First-principles data

We ran LAK on NbMo₄ in Fmmm and found that its calculated bandgap energy is 0.0 eV.
We ran PET-OMat-S (machine-learned potential) on HfSi2N4 in Pm (-2% uniaxial strain along [010]) and found that its V/N is 12 Å³/atom.
We ran PET-OMat-S (machine-learned potential) on In2TeS in Ima2 (remark: without LO-TO splitting) and found that its highest optical phonon frequency at Γ is 284 cm⁻¹.
We ran PBE on ordered Zr₀.₅Ti₀.₅Si₂ in F222 (+1.6% uniaxial strain along [010]) and found that its V/N is 16 Å³/atom.
We ran LDA on TiHf₂Si₆ in C222 and found that its electronic density of states near the Fermi level (within about 0.2 eV) is 0.385 states/eV per atom.
We ran PBEsol on ordered In₀.₂₅Al₀.₇₅ in P6̄m2 and found that its V/N is 19 Å³/atom.
We ran PBE on InGa₅P₅As in P3m1 (+2% uniaxial strain along [0001]) and found that its cell parameter a is 3.960 Å, its c is 19.90 Å, its crystallographic density Dx is 4.260 g/cm³, its mean distance to the closest neighbouring atom is 2.425 Å, its shortest Ga–neighbor distance in the first coordination shell is 2.397 Å and its first-shell Ga bond distance (max.) is 2.513 Å.
When ordered MoTiS₃.₅Se₀.₅ in P3m1 is calculated with PBE+D3(BJ), the V/N is 18 Å³/atom.
We ran LDA on tetragonal potassium hexachlorostannate and found that its calculated min. direct gap is 2.425 eV.
We ran PBEsol on HgSb in Pbca and found that its crystallographic density Dx is 9.283 g/cm³, its mean distance to the closest neighbouring atom is 2.770 Å, its cell parameter a is 6.665 Å, its b lattice parameter is 8.174 Å, its c is 8.468 Å and its Hg-site bond length averaged over the 5 nearest neighbours is 3.026 Å.
We ran PBE+D3(BJ) on GeSSe in P3m1 and found that its formation energy per atom is -0.2 eV per atom.
We ran SevenNet-0 (machine-learned potential) on Cu₂PbO₂ in C2/c (-1.5% biaxial strain in the (010) plane) and found that its V/N is 15 Å³/atom. In the lab, unstrained Cu2PbO2 (C2/c) shows a volume of 15.08 Å³/atom (diffraction).
We ran SCAN on fcc silver (+3.6% uniaxial strain along [110]) (remark: doubtful: the differences between the cells may be largely numerical noise or rounding) and found that its electronic density of states near the Fermi level (within about 0.2 eV) is 0.269 states/eV per atom and its mean magnitude of the group velocity on the Fermi surface is 14.45 10⁵ m/s.
We ran HSEsol on Be5CdO6 in Cm and found that its calculated min. direct gap is 4.185 eV.
We ran RPBE on rock-salt TiN in Fm-3m and found that its electronic density of states near the Fermi level (within about 0.2 eV) is 0.439 states/eV per atom, its mean magnitude of the group velocity on the Fermi surface is 6.848 10⁵ m/s, its shear modulus (VRH average) is 176.1 GPa, its Young's modulus (Voigt–Reuss–Hill average) is 431.5 GPa, its C11 is 538.1 GPa and its C12 is 123.3 GPa. In the lab, it shows a shear modulus of 176.2 GPa, a Young's modulus of 340 GPa, a C11 of 625 GPa (cubic) and a C12 of 165 GPa (cubic).
We ran PET-OMat-S (machine-learned potential) on NbNiAl2 in I-4m2 and found that its C44 is 37.09 GPa, its Poisson's ratio (Hill) is 0.346, its longitudinal acoustic velocity (polycrystalline average) is 5.838 km s⁻¹, its transverse elastic wave velocity in the polycrystal is 2.830 km s⁻¹ and its elastic Debye temperature θD is 385.5 K.
When ordered Sn₀.₆Ge₀.₄ in P4/mbm (+1% uniaxial strain along [110], other dimensions held) is calculated with AM05, the calculated bandgap energy is 0.0 eV.
We ran Stillinger-Weber (force field) on Cd2SeTe in P3m1 (-1.5% biaxial strain in the (11-20) plane, other dimensions held) (remark: without LO-TO splitting) and found that its highest optical phonon frequency at Γ is 248 cm⁻¹.
We ran r²SCAN on barium selenide in Fm3̄m (on the lattice of BaS) and found that its K0 is 59 GPa. In the lab, unstrained BaSe (rock-salt, Fm-3m) shows a bulk modulus of 36 GPa.
When a nanosheet of GeBi₂Te₄ is calculated with HSE06 (remark: doubtful), the E_vac − E_CBM is 5.0 eV.
When MnWSb₂ in P3̄m1 is calculated with PBE, the formation energy per atom is 0.4 eV per atom.
We ran SevenNet-0 (machine-learned potential) on Ir₂PtNiSi₄ in Pm (-2% biaxial strain in the (100) plane) and found that its energy difference ΔE with respect to the unstrained lattice is 8.480 meV atom⁻¹ and its average in-plane normal stress (+ tensile, − compressive) is -4.680 GPa.
We ran GFN1-xTB (tight binding) on PbSi₄C₃Ge₂ in I4̄m2 (on the lattice of SnSi4C3Ge2) and found that its electronic density of states near the Fermi level (within about 0.2 eV) is 0.070 states/eV per atom.
When Li₈HfO₆ in R3̄ (+3% biaxial strain in the (0001) plane) is calculated with AM05, the calculated min. direct gap is 5.296 eV.